DFT results

DFT (LDA) gives molybdenum dioxide (P-3m1) (remark: doubtful: it includes the strain energy of another functional's geometry) an energy relative to the Fd-3m structure of -12.57 meV/atom.

DFT (r2SCAN) predicts that In2BiSbTe4 (C2/m) (remark: doubtful: it includes the strain energy of another functional's geometry) has a formation energy of -0.24 eV per atom.

PET-OMAD-S (machine-learned potential) predicts that PbCdTe2 (R-3m) has a shear modulus (Hill average) of 20.68 GPa, a Young's modulus (Hill average) of 53.74 GPa, an elastic constant C11 of 70.56 GPa, an elastic constant C12 of 32.34 GPa, an elastic constant C13 of 31.67 GPa and an elastic constant C33 of 68.85 GPa.

optB86b-vdW predicts that open-framework Si (Si24) (Cmcm) has a calculated band gap of 0.51 eV. When it is measured, the band gap is 1.3 eV (orthorhombic o-Si24 (CAS zeolite type), quasidirect, approximate).

DFT-PBE predicts that Hf3TiO8 (I-42m) has an electron effective mass of 3.00 electron masses.

revPBE predicts that BaSnHf2O6 (P4/mmm) (at 5 GPa) (remark: doubtful) has a hole mass (harmonic mean over directions) of 1.446 m_e.

PET-OMAD-S (machine-learned potential) gives SnSi9 (R3m) (remark: without LO-TO splitting) a highest zone-center phonon of 490 cm⁻¹.

DFT-PBEsol predicts that NiSe (F-43m) has a volume of 18.1 Å³ per atom. Experimentally, NiSe (P63/mmc) has a volume of 15.55 Å³/atom (diffraction).